Computed values

trigonal Mn1 O1 Te1 Zn1 (space group #156) by SevenNet-l3i5 (machine-learned potential) => atomic volume 21.1 Å³/atom
MnFe2Co (space group Cmmm) by PBEsol => atomic volume 10.9 Å³/atom
L10 CoNi by MEAM (force field) => atomic volume 11.0 Å³/atom
tetragonal Ge1 La1 Nb1 O8 Si1 (space group #119) by PBEsol => atomic volume 12.4 Å³/atom
cubic Se3 Te1 Zn4 (space group #215) by Stillinger-Weber (force field) => atomic volume 24.3 Å³/atom
monoclinic Al2 P1 Sb1 (space group #8) by PBE => atomic volume 25.1 Å³/atom
luzonite-type InGa$_3$As$_4$ by GFN1-xTB (tight binding) => atomic volume 24.3 Å³/atom
NiCuAl2 (space group P4/mmm) by MACE-MPA-0 (machine-learned potential) => atomic volume 12.5 Å³/atom
MgCr2Se4 (space group Fd-3m) by LAK => atomic volume 22.8 Å³/atom
orthorhombic TiRuSi (titanium ruthenium silicide) (space group #62) by PBE => atomic volume 14.6 Å³/atom [expt.: TiRuSi (Ima2): volume 14.16 Å³/atom (diffraction)]
tetragonal TaSi$_2$ (tantalum silicide) (space group #139) by PBE => atomic volume 14.8 Å³/atom [expt.: TaSi2 (P6422): volume 14.47 Å³/atom (diffraction)]
rhombohedral InAl$_3$O$_6$ (indium aluminum oxide) (space group #146) by PBE => atomic volume 9.7 Å³/atom